IrNbGe (Pnma, No. 62), +1.5% isotropic strain within the (001) plane
functional: MACE-MPA-0 (machine-learned potential)
volume per atom: 16.0 Å³/atom
measured: unstrained IrNbGe (Pnma): volume = 15.52 Å³/atom (diffraction)